Calculated properties

| Formula | Space group | Case | Theory | Remark | Result | experiment |
|---|---|---|---|---|---|---|
| CaB<sub>2</sub>S<sub>4</sub> | Cccm, orthorhombic | - | LDA | doubtful: it includes the strain energy of another functional's geometry | formation energy -1.06 eV atom⁻¹ | - |
| PbLaZnNbO<sub>6</sub> | R3, rhombohedral | - | GGA-PBEsol | - | volume per atom 12.9 Å^3/atom | - |
| Li<sub>2</sub>BaAsP | I4mm, tetragonal | - | SCAN | - | electron band mass 0.41 m0 | - |
| YAl<sub>6</sub>BN<sub>8</sub> | P3m1, trigonal | - | TASK | - | directionally averaged hole effective mass (harmonic mean) 1.179 m0 | - |
| Cs<sub>2</sub>InH<sub>5</sub> | P4/mmm, tetragonal | +2% uniaxial strain along [110] | r²SCAN | - | electron band mass 0.42 m0 | - |
| Co<sub>3</sub>P<sub>2</sub>O<sub>8</sub> | P-1, triclinic | - | GGA-PBEsol | doubtful: two programs disagree under PBEsol | net magnetization 0.69 μ_B/atom | - |
| TaCu<sub>2</sub>Al | P6<sub>3</sub>/mmc, hexagonal | - | PET-OMat-S (machine-learned potential) | - | elastic stiffness coefficient c<sub>44</sub> 71.40 GPa; ν (Hill average) 0.317; aggregate compressional wave velocity V<sub>P</sub> 5.064 km s⁻¹; transverse sound velocity v<sub>t</sub> of the polycrystalline aggregate 2.620 km s⁻¹; elastic Debye temperature θ<sub>D</sub> 359.2 K | - |
| VNi<sub>2</sub>Al | P4/mmm, tetragonal | +2% biaxial strain in the (001) plane | HSE | - | N(E) within ~0.2 eV of E<sub>F</sub> 0.608 states/eV per atom; Fermi velocity averaged over the Fermi surface 4.207 10⁵ m/s; E(ε) − E(0) 3.096 meV/atom; average in-plane stress (tensile positive) 1.584 GPa | - |
| alpha-Mg2V2O7 | P21/c | -3% uniaxial strain along [010], other dimensions held | PET-OMAD-S (machine-learned potential) | - | E(ε) − E(0) 5.731 meV/atom; applied uniaxial stress (σ > 0 for tension) -5.354 GPa | - |
| Hf5Ag3 | P4/mmm | - | GGA-PBEsol | - | formation energy -0.09 eV atom⁻¹ | - |
| WFe<sub>2</sub>Ni | P4/mmm, tetragonal | +1.6% biaxial strain in the (001) plane | LDA | - | net magnetization 0.00 μ_B/atom | - |
| Mg5MnPt6 | Immm | - | GGA-PBEsol | not the ground state; without LO-TO splitting | maximum zone-center phonon frequency (no LO-TO splitting) 342 cm-1 | - |
| W<sub>3</sub>GaC<sub>2</sub> | P6<sub>3</sub>/mmc, hexagonal | - | SevenNet-0 (machine-learned potential) | doubtful: it relaxed to a cell whose proportions differ from the given one's by over 8% | lowest q = 0 optical phonon frequency ν<sub>opt</sub> (minus sign if imaginary) 22.85 cm-1 | - |
| hcp aluminium | - | +0.8% uniaxial strain along [0001] | GGA-PBEsol | doubtful: the k-mesh, or the interpolation on it, may be too coarse | E(ε) − E(0) 0.598 meV/atom; applied uniaxial stress (σ > 0 for tension) 1.472 GPa | - |
| BeCd<sub>3</sub>S<sub>2</sub>Te<sub>2</sub> | R3m, rhombohedral | - | MACE-MPA-0 (machine-learned potential) | without LO-TO splitting | maximum zone-center phonon frequency (no LO-TO splitting) 476 cm-1 | - |
| Si<sub>2</sub>GeC<sub>3</sub> | Cm, monoclinic | +1.6% biaxial strain in the (100) plane | GGA-PBEsol | - | volume per atom 11.2 Å^3/atom | - |
| AlGa3P2As2 | Cm | - | MACE-MPA-0 (machine-learned potential) | - | formation energy -0.43 eV atom⁻¹ | - |
| ScLiAlSn | Pmmm, orthorhombic | on the lattice of ScAgAlSn | GGA-PBEsol | - | bulk elastic modulus 62 GPa | - |
| KTlZn<sub>2</sub>P<sub>2</sub> | P-3m1, trigonal | - | HSE | - | volume per atom 24.5 Å^3/atom | - |
| K<sub>2</sub>Sb<sub>2</sub>TeSe<sub>3</sub> | P1, triclinic | - | PET-OMat-S+D3(BJ) (machine-learned potential) | - | volume per atom 33.4 Å^3/atom | - |
| Sr<sub>2</sub>Bi<sub>2</sub>O<sub>7</sub> | Imma, orthorhombic | - | HSE | - | theoretical direct band gap 1.749 eV | - |
| C10H9BrClNO2 | P21 | at 2 GPa | r²SCAN+rVV10+SOC | - | volume per atom 9.5 Å^3/atom | C10H9BrClNO2 (P21) at ambient pressure: volume = 10.69 Å³/atom (110 K, diffraction) |
| W<sub>4</sub>NiRhAl<sub>6</sub> | P-3m1, trigonal | - | r²SCAN | - | N(E) within ~0.4 eV of E<sub>F</sub> 0.342 states/eV per atom | - |
| face-centered cubic platinum | - | - | AM05 | - | volume per atom 14.9 Å^3/atom | volume = 15.08 Å³/atom (diffraction) |